DFT results

[DFT-r2SCAN] orthorhombic Sr2Si5N8(101) slab (Pmn2_1) (remark: may be polar): surface energy γ = 2.00 J m-2
[r²SCANh] monoclinic Na3AgSn2O6 (C2/m): V/N = 12.3 A^3/atom
[derived from AMSET without the carriers' screening of phonons (r²SCAN's bands fitted to HSE06's, with spin-orbit coupling), and from the phonons' Boltzmann equation (r²SCAN+rVV10)] MgHgZn2Se4 (I-42m): maximum n-type thermoelectric figure of merit at 600 K (κ_L scaled from 300 K) = 0.163
[DFT-r2SCAN] G-phase Nb6Ni16Si7(511) slab, treated as non-magnetic: surface energy γ = 2.77 J m-2
[DFT-r2SCAN] tetragonal AgCuCdSiTe4 (I-4): phonon thermal conductivity κ_ph in the direction where it is highest, from the Boltzmann equation with r2SCAN at room temperature = 2.20 W/m·K
[linear response in r²SCAN] monoclinic Sc5NbN4 (C2/m): dimensionless e-ph coupling constant = 0.29
[DFT-r2SCAN] hexagonal CeCu2Zn3 (P6/mmm): magnetic moment = 0.00 μB/atom
[r²SCAN+rVV10] monoclinic Ba5Nb2O9(O2) (C2/c), (021) facet: surface energy γ = 1.00 J m-2
[r²SCAN+rVV10] hexagonal YAlCO (P6_3mc): V/N = 13.3 A^3/atom
[BSE on r²SCAN] orthorhombic Ga5As3S3 (Pmm2): X-ray linear dichroism (XLD) at the sulfur K edge = 0.25 Mb, redshift of the first sulfur K-edge peak from the conduction band onset by the Bethe-Salpeter equation = -0.3 eV
[DFT-r2SCAN] rhombohedral Ca2Al3Ge (R-3m): width of the photon-energy range with indefinite permittivity = 0.00 eV, metric chroma (C*) = 4, lightness L* = 81, CIELAB red–green component = 1, b* (yellowness/blueness) = 4, smallest eigenvalue of the plasma frequency tensor = 4.70 eV
[HSE06+D3] orthorhombic CuAsS2 (Pnma): enthalpy of formation = -0.22 eV per atom
[Boltzmann equation in r²SCAN] Mg2ZnTe3 (Cc): lattice thermal conductivity anisotropy ratio κ_max/κ_min at room temperature (BTE, r2SCAN) = 1.12, smallest principal value of the lattice thermal conductivity tensor at room temperature calculated with the r²SCAN functional = 10.2 W/m·K, mean relative spectral width of the phonon modes at room temperature from Boltzmann transport theory at the r²SCAN level = 0.92 %, BTE-calculated mean phonon thermal conductivity κ_ph at room temperature using the r²SCAN functional = 10.74 W/m·K
[r²SCAN0] SrCd3O4 (Cmmm) (remark: without LO-TO splitting): top zone-centre optical mode = 512 1/cm
[DFT-HSE06] spinel ZnSc2O4: calculated band gap = 4.90 eV
[HSE06, on the structure from r²SCAN, of the electrons alone, at long wavelengths] GeSi7 (P-43m): HSE06 birefringence = 0.000, refractive index from the HSE06 hybrid functional = 3.388
[DFT-r2SCAN] Sc3AuO (Imma), temperature: 300: four-phonon contribution to the total scattering rate of heat-carrying phonons at room temperature (BTE, r2SCAN) = 7.5 %, MFP below which phonons contribute 50% of κ_lat at room temperature (r²SCAN, BTE) = 23.3 nm
[r²SCAN+U] monoclinic NiC2O4 (P2_1/c): thermal-conductivity-weighted median phonon mean free path Λ_50 at room temperature (Boltzmann transport, r2SCAN with Hubbard U) = 22.1 nm, 4-phonon to total scattering rate ratio τ_4ph⁻¹/τ_tot⁻¹ for heat-carrying modes (phonon BTE, r2SCAN+U, 300 K) = 11.2 %
[r²SCAN+rVV10] rhombohedral Li8In3 (R-3m): magnetic moment = 0.00 μB/atom
[AMSET without the carriers' screening of phonons (r²SCAN's bands fitted to HSE06's, with spin-orbit coupling)] Ag2InGaSe4 (I-4): ratio of POP to total scattering rate for holes in the pristine crystal at T = 900 K = 89 %, p-type power factor anisotropy at 900 K (AMSET, best-axis peak over worst-axis value at the same doping) = 1.2, peak thermoelectric power factor (PF) for holes along the most favorable axis calculated with AMSET at 900 K = 12.0 μW/(cm K²), electrical conductivity σ computed with AMSET for 10¹⁹ cm⁻³ hole doping at 900 K = 10 S/cm, μ_p from AMSET at 900 K and 10¹⁹ holes/cm³ = 6 cm2/V·s
[the bands' velocities (r²SCAN, with PBEsol's spin-orbit correction)] cubic BiIn4Te3 (Pm-3m), spin-orbit: if heavy: plasma frequency (r2SCAN, with any SOC correction) = 5.71 eV
[DFT-r2SCAN] HfNbC2 (R-3m): intrinsic resistivity at 300 K = 21.2 micro-ohm cm
[r²SCAN+D4] monoclinic ScSbSe3 (P2_1/m): enthalpy of formation = -1.11 eV per atom
[DFT-HSE06] double perovskite Ba2MnMoO6 (Fm-3m) (remark: without scattering by spins): a-axis lattice thermal conductivity at room temperature (BTE, HSE06) = 3.22 W/m·K, κ_ph,b (300 K, HSE06 BTE) = 3.22 W/m·K, HSE06 lattice thermal conductivity κ_lat in the c direction at room temperature from the phonon Boltzmann equation = 3.22 W/m·K, κ_L,avg (300 K, isotopically pure, BTE, HSE06) = 3.23 W/m·K, κ_ph at room temperature along the most thermally conductive direction, from the BTE at the HSE06 level = 3.22 W/m·K
[phonons at Γ and the response to a field (r²SCAN+rVV10)] monoclinic TlTeI3 (P2_1/c), temperature: 900, bands: hse06, carriers: holes, doping: 19: ε_static as supplied to AMSET = 19.3, effective PO phonon energy ħω_PO = 11 meV
[DFT-r2SCAN] cubic Mg3Ni2Zn (Fd-3m): B_0 = 82 GPa
[DFT-r2SCAN] orthorhombic CsPtTl4 (Pmma): rms Fermi velocity = 4.79 10⁵ m/s, plasma energy along the a direction = 3.21 eV, b-axis plasma frequency = 3.36 eV, ω_p (E ∥ c) = 1.66 eV
[strained cells' stresses (r²SCAN)] half-Heusler ScRhTe: longitudinal elastic stiffness given to AMSET = 190 GPa
[DFT-r2SCAN] hexagonal Sc3CuAl3Si2(21-30) slab (P-62m): surface energy γ = 1.45 J m-2
[DFT-r2SCAN] tetragonal DyFe2Ge2 (I4/mmm): V/N = 16.6 A^3/atom; vs measured: volume 16.36 Å³/atom (diffraction)
[DFT-r2SCAN] hexagonal Sc2O2S (P6_3/mmc): V/N = 13.5 A^3/atom; vs measured: volume 13.43 Å³/atom (diffraction)
[r²SCAN+rVV10] tetragonal AgCu2SbS4 (I-4): magnetic moment = 0.00 μB/atom